First-principles data

When rhombohedral ordered In₀.₅Al₀.₅O (R3̄m) is calculated with r2SCAN+rVV10, the V/N is 11.6 Å³ per atom.
We ran rev-vdW-DF2 on orthorhombic ordered GeSe₀.₅S₀.₅ (Pmc2₁) and found that its V/N is 22.2 Å³ per atom.
When Ga2O3 (C2/m) is measured, the volume is 10.44 Å³/atom (273 K, diffraction). We ran HSE06 on monoclinic gallium oxide (Ga₂O₃) (Cc) and found that its V/N is 14.1 Å³ per atom.
When monoclinic GeSi₂Se₆ (C2/c) is calculated with r2SCAN, the V/N is 26.9 Å³ per atom.
When trigonal BaVO₃ (barium vanadium oxide) (P3̄m1) is calculated with r2SCAN, the V/N is 12.8 Å³ per atom.
When Ca2As (I4/mmm) is calculated with r2SCAN, the V/N is 27.3 Å³ per atom.
When orthorhombic Rb₂GeTeO₆ (Imma) is calculated with r2SCAN, the V/N is 14.0 Å³ per atom.
We ran HSE06 on tetragonal GdV₂O₄ (gadolinium vanadium oxide) (I4₁/amd) and found that its V/N is 11.5 Å³ per atom.
We ran r2SCAN on cubic HfZn₃ intermetallic (Pm3̄m) (no spin) and found that its V/N is 16.0 Å³ per atom.
When hexagonal LuGaO₃ (lutetium gallium oxide) (P6₃cm) is calculated with r2SCAN0, the V/N is 11.7 Å³ per atom.
We ran HSE06 on tetragonal BaO₃ (barium oxide) (P4̄2₁m) and found that its V/N is 14.6 Å³ per atom.
When Cu2InAlSe4 (I-4) is calculated with HSE06, the V/N is 23.4 Å³ per atom.
When orthorhombic NdRhIn₂ intermetallic (Cmcm) is calculated with PBEsol, the V/N is 21.9 Å³ per atom.
When orthorhombic YCoNi intermetallic (Imma) is calculated with r2SCAN, the V/N is 15.3 Å³ per atom.
When BaIBr (Pnma) is calculated with r2SCAN+rVV10, the V/N is 36.9 Å³ per atom.
In the lab, ZrMnSi2 (Immm) shows a volume of 14.72 Å³/atom (diffraction). When orthorhombic ZrMnSi₂ (zirconium manganese silicide) (Immm) is calculated with r2SCAN, the V/N is 14.8 Å³ per atom.